crystal & symmetry & system & theory & volume per atom [A^3/atom] & lab value \\
\hline
L11 PtCu & R-3m & +1% equibiaxial strain in (0001) & MEAM (force field) & 13.9 & - \\
TiN & - & under uniaxial strain of -2.4% in the [110] direction & MEAM (force field) & 9.4 & unstrained TiN (Fm-3m): volume = 9.51 Å³/atom (diffraction) \\
NaBiTe2 & R-3m & - & PET-OMat-S (machine-learned potential) & 33.7 & - \\
K2S & Fm-3m & at 2 GPa & PBE+D3 & 30.9 & K2S (Fm-3m) at ambient pressure: volume = 33.65 Å³/atom (diffraction) \\
W & - & - & DFT (PBE) & 16.1 & volume = 15.85 Å³/atom (298 K, diffraction) \\
TiVGe2 & P4/mmm & - & DFT (r2SCAN) & 16.4 & - \\
CdHgTe2 & P3m1 & - & DFT (PBEsol) & 34.5 & - \\
A15 V3Sb & - & - & LAK & 15.3 & volume = 15.07 Å³/atom (diffraction) \\
CaC2-I & I4/mmm & under uniaxial strain of +1% in the [110] direction & DFT (PBEsol) & 15.6 & unstrained CaC2 (P-1): volume = 16.32 Å³/atom (diffraction) \\
alpha-MgH2 & P42/mnm & external pressure of 7.5 GPa & MACE-MPA-0+D3(BJ) (machine-learned potential) & 8.7 & MgH2 (P42/mnm) at ambient pressure: volume = 10.27 Å³/atom (diffraction) \\
rock-salt LaP & Fm-3m & +1.5% uniaxial strain along [001] & PBE+D3 & 27.4 & unstrained LaP (Fm-3m): volume = 27.18 Å³/atom (diffraction) \\
TiNb2CN2 & I4/mmm & - & PET-MAD-S 1.6 (machine-learned potential) & 10.7 & - \\
fluorite-type AuGa2 & - & - & DFT (r2SCAN) & 18.9 & volume = 18.57 Å³/atom (diffraction) \\
CaB6 & Pm-3m & - & PET-OMAD-S (machine-learned potential) & 10.0 & volume = 10.17 Å³/atom (diffraction) \\
NaLi2Sb & Fm-3m & - & DFT (PBEsol) & 19.4 & - \\
NiSi2 & Fm-3m & - & PET-OMAD-S (machine-learned potential) & 13.1 & volume = 13.17 Å³/atom (diffraction) \\
BaCd2P2 & P-3m1 & - & PET-OMat-S (machine-learned potential) & 26.2 & - \\
antifluorite Be2C & - & +3% equibiaxial strain in (001) & PET-OMat-S (machine-learned potential) & 7.2 & unstrained Be2C (Fm-3m): volume = 6.77 Å³/atom (diffraction) \\
Si3C & P-4m2 & - & Tersoff (force field) & 14.2 & - \\
half-Heusler HfPtGe & - & under uniaxial strain of +2.4% in the [001] direction & DFT (PBEsol) & 19.2 & - \\
BeCdSeTe & Pmm2 & - & PET-OMAD-S (machine-learned potential) & 24.8 & - \\
Hf2Au & I4/mmm & - & RPBE & 21.0 & volume = 20.19 Å³/atom (diffraction) \\
Al4P3Sb & R3m & - & DFT (r2SCAN) & 22.5 & - \\
Pd2CuAu & P3m1 & - & DFT (r2SCAN) & 14.9 & - \\